First-principles data

Formula	Space group	Case	Method	Result	expt.
HfZr₃S₈	P2/m	Se atom occupying a S lattice site (site 2 of 4), on 1 of 24 sublattice sites	B3LYP	calculated max. energy gap near EF 2.110 eV; calculated energy separation between the highest filled and lowest empty states 2.110 eV	-
Na₂SrPbCl₆	R3	neutral H interstitial, supercell of 40 atoms	LDA	calculated max. energy gap near EF 3.386 eV; calculated energy separation between the highest filled and lowest empty states 0.438 eV	-
K₅AuP₂	P6₃/mmc	-	HSE06	calculated max. energy gap near EF 1.115 eV; calculated energy separation between the highest filled and lowest empty states 1.115 eV	-
In₂Ga₅P₇	Cm	Cd atom occupying an In lattice site (site 2 of 2), on 1 of 4 sublattice sites	WC	calculated max. energy gap near EF 1.251 eV; calculated energy separation between the highest filled and lowest empty states 0.000 eV	-
RbLiTeCl6	P312	-	DD-r2SCANH	calculated max. energy gap near EF 5.455 eV; calculated energy separation between the highest filled and lowest empty states 5.455 eV	-
CdSnSiO5	C2/c	-	DD-RSH-CAM	calculated max. energy gap near EF 5.988 eV; calculated energy separation between the highest filled and lowest empty states 5.988 eV	-
RbAgF₂	R-3m	-	HISS	calculated max. energy gap near EF 4.940 eV; calculated energy separation between the highest filled and lowest empty states 4.940 eV	-
Tl₂Sn₂S₃	C2/c	Ga atom occupying a Sn lattice site, on 1 of 8 sublattice sites	HSE06	calculated max. energy gap near EF 1.084 eV; calculated energy separation between the highest filled and lowest empty states 0.000 eV	-
Cd₅Zn₂STe₆	P1	neutral antisite S on the Te sublattice (site 1 of 6), supercell of 28 atoms	DD-RSH-CAM	calculated max. energy gap near EF 1.589 eV; calculated energy separation between the highest filled and lowest empty states 1.589 eV	-
Ba₃CaTe₄	Cmmm	I atom occupying a Te lattice site (next to 5 Ba and 1 Ca), on 1 of 16 sublattice sites	HSE06	calculated max. energy gap near EF 2.263 eV; calculated energy separation between the highest filled and lowest empty states 0.000 eV	-
wolframite-type gallium orthotantalate	-	Sr atom occupying a Ta lattice site, on 1 of 4 sublattice sites	DD-r2SCANH	calculated max. energy gap near EF 2.963 eV; calculated energy separation between the highest filled and lowest empty states 2.168 eV; net spin magnetization integrated over the cell 3 Bohr magnetons; maximum spin magnetic moment on a single atom 0.688 Bohr magnetons	undoped GaTaO4 (P2/c): band gap 4.61 eV (powder, diffuse reflectance)
Lu4V4SeO15	P1	-	DD-RSH-CAM	calculated max. energy gap near EF 2.985 eV; calculated energy separation between the highest filled and lowest empty states 2.985 eV	-